DFT results

Formula; Symmetry; Case; experimental value; Functional; Remark; Result
NaGdRuH6; F-43m; -; -; HSE06; doubtful: it includes the strain energy of another functional's geometry; formation energy -0.61 eV per atom
orthorhombic AuAgGa2; Cmcm; fixed AuZnGa2 cell; -; r2SCAN; -; calculated band gap 0.00 eV
β-BeO; -; -; volume = 6.97 Å³/atom (diffraction); r2SCAN-L; -; volume 7.2 Å³ per atom
orthorhombic CH4N2Se; P21212; -; -; HSE12s+SOC; -; mean electron effective mass 1.18 electron masses
tetragonal Li2MnSiSe4; I-42m; -; -; PBEsol; -; volume 22.5 Å³ per atom
Mn2AlZn; P4/mmm; -; -; AM05; -; volume 12.7 Å³ per atom
monoclinic Na6Si2O7; P2/c; -; -; SevenNet-0 (machine-learned potential); -; volume 13.7 Å³ per atom
TiFeBC; P4/nmm; -; -; MS2; not the ground state; net magnetic moment 0.34 μB per atom
orthorhombic VW3Se8; Pmm2; -0.5% biaxial strain parallel to (010); -; PBEsol+DMFT; -; "largest lasting moment of a d shell in the paramagnet 0.375 μB; largest instantaneous moment of a d shell 1.847 μB; mass enhancement of the quasiparticles 1.252"
Na2ScH5; P4/mmm; -; -; LDA; -; hole mass (harmonic mean over directions) 0.732 m_e
monoclinic Cu2ZnGeSe3Te; Cm; -; -; SevenNet-l3i5 (machine-learned potential); -; formation energy -0.32 eV per atom
tetragonal ScAgGe2; P4/nmm; -; -; r2SCAN; -; formation energy -0.34 eV per atom
rhombohedral LiCuPb2Cl6; R3; -; -; MS1; doubtful: it includes the strain energy of another functional's geometry; formation energy -1.12 eV per atom
tetragonal Pb2TiO4; I4/mmm; pressurized to 12 GPa; -; HSE06; -; volume 13.0 Å³ per atom
monoclinic LiAuBi2Se4; P2/m; -; -; PBEsol; -; density of states within about 0.2 eV of the Fermi level 0.126 states/eV per atom
MgTi3C; Pm-3m; -; -; WC; -; volume 15.0 Å³ per atom